C2H2F3NO (P212121): calculated and measured properties

Volume
- expt.: 11.06 Å³/atom (143 K, diffraction)
- calculated, r²SCAN+rVV10: 10.12 Å³/atom